We ran LDA (VWN) on TiHf2C3 [P-3m1] (-0.75% biaxial strain in the (0001) plane) and found that its density of states within about 0.2 eV of the Fermi energy is 0.151 states/eV per atom.
When CuNiSe2S2 [P2/m] (+1.5% uniaxial strain along [001], other dimensions held) is calculated with PBEsol, the density of states within about 0.2 eV of the Fermi energy is 0.549 states/eV per atom, the strain energy per atom is 1.426 meV atom⁻¹ and the uniaxial stress σ (positive in tension) is 2.002 GPa.
We ran PBE on WTaO4 [Cmmm] and found that its density of states within about 0.2 eV of the Fermi energy is 0.454 states/eV per atom.
When Fe4ZrSr [F-43m] (no spin) is calculated with LDA, the density of states within about 0.2 eV of the Fermi energy is 2.279 states/eV per atom.
We ran r2SCAN+rVV10 on PtTe [R-3m] (-1% biaxial strain in the (0001) plane) and found that its density of states within about 0.2 eV of the Fermi energy is 0.456 states/eV per atom and its mean Fermi speed is 8.698 10⁵ m/s.
When Fe3N [P6322] is calculated with r2SCAN+rVV10, the density of states within about 0.2 eV of the Fermi energy is 0.600 states/eV per atom, the electron spin polarization in an energy window around EF is -26.37 % and the largest local spin magnetic moment μ_spin is 2.489 μ_B. As measured, Fe3N (P6322) has an ordered moment of 2 μB (powder, for Fe, SQUID magnetometry).
We ran PBEsol on B2 PdBe and found that its density of states within about 0.2 eV of the Fermi energy is 0.402 states/eV per atom, its mean Fermi speed is 5.680 10⁵ m/s, its intraband plasma frequency ωp (isotropic average) is 7.080 eV and its product of resistivity and electron mean free path, averaged over directions is 7.810 10⁻¹⁶ Ω m².
We ran r2SCAN on Ni2In-type Co2Ge (at 10 GPa) and found that its density of states within about 0.2 eV of the Fermi energy is 0.849 states/eV per atom.
When CoNiB2 [Amm2] (+1.5% biaxial strain in the (001) plane) is calculated with LDA, the density of states within about 0.2 eV of the Fermi energy is 0.527 states/eV per atom and the mean Fermi speed is 3.259 10⁵ m/s.
When AlBP2 [P-3m1] is calculated with optB88-vdW, the density of states within about 0.2 eV of the Fermi energy is 0.298 states/eV per atom.
We ran LDA on Pt2TiSeTe5 [P3m1] (on the lattice of HfPt2SeTe5) and found that its density of states within about 0.2 eV of the Fermi energy is 0.504 states/eV per atom and its largest local spin magnetic moment μ_spin is 0.004 μ_B.
When TaScN2 [P63/mmc] (+1.5% shear strain between [11-20] and [0001]) is calculated with revTPSS, the density of states within about 0.2 eV of the Fermi energy is 0.015 states/eV per atom.
We ran PBE+U on CoCdO3 [P4/mmm] (at 8 GPa) and found that its density of states within about 0.2 eV of the Fermi energy is 0.481 states/eV per atom, its electron spin polarization in an energy window around EF is -65.82 % and its largest local spin magnetic moment μ_spin is 1.911 μ_B.
When ReVSTe3 [P3m1] (at 4 GPa) is calculated with LDA, the density of states within about 0.2 eV of the Fermi energy is 0.851 states/eV per atom.
When In3NAs2 [P3m1] is calculated with LDA, the density of states within about 0.2 eV of the Fermi energy is 0.129 states/eV per atom.
When RuHfPb2O6 [I4/m] is calculated with PBE, the density of states within about 0.2 eV of the Fermi energy is 0.290 states/eV per atom, the electron spin polarization in an energy window around EF is -92.43 % and the largest local spin magnetic moment μ_spin is 1.305 μ_B.
We ran WC on HgInO [P4/mmm] (on the lattice of InNaO) and found that its density of states within about 0.2 eV of the Fermi energy is 0.361 states/eV per atom.
We ran r2SCAN on NiPtCoFe [Pmmm] and found that its density of states within about 0.2 eV of the Fermi energy is 0.505 states/eV per atom, its mean Fermi speed is 4.690 10⁵ m/s, its electron spin polarization in an energy window around EF is -44.10 % and its largest local spin magnetic moment μ_spin is 3.125 μ_B.
When dhcp Pd [P63/mmc] (started as P63/mmc) is calculated with SCAN, the density of states within about 0.2 eV of the Fermi energy is 2.048 states/eV per atom, the mean Fermi speed is 2.445 10⁵ m/s and the ΔE vs. FCC is 14.87 meV atom⁻¹.
We ran LDA on CrTiC2 [R-3m] (+1% biaxial strain in the (0001) plane) and found that its density of states within about 0.2 eV of the Fermi energy is 0.534 states/eV per atom and its mean Fermi speed is 2.725 10⁵ m/s.
We ran PBE on W4VN5 [P-6m2] (-2.25% biaxial strain in the (0001) plane, other dimensions held) and found that its density of states within about 0.2 eV of the Fermi energy is 0.436 states/eV per atom, its strain energy per atom is 27.91 meV atom⁻¹ and its average of the two in-plane principal stresses (tension taken as positive) is -20.69 GPa.
When Bi2TiAlO6 [Fm-3m] is calculated with PBE (remark: doubtful), the density of states within about 0.2 eV of the Fermi energy is 0.325 states/eV per atom.
When CaCu5-type Cu5Y (-1% biaxial strain in the (0001) plane) is calculated with optB88-vdW (remark: doubtful: the average over energy may be far from the value at the Fermi level itself, and can even change the other way), the density of states within about 0.2 eV of the Fermi energy is 0.514 states/eV per atom.
When Ga2S2Se [P-3m1] is calculated with PBE+D3(BJ), the density of states within about 0.2 eV of the Fermi energy is 0.380 states/eV per atom.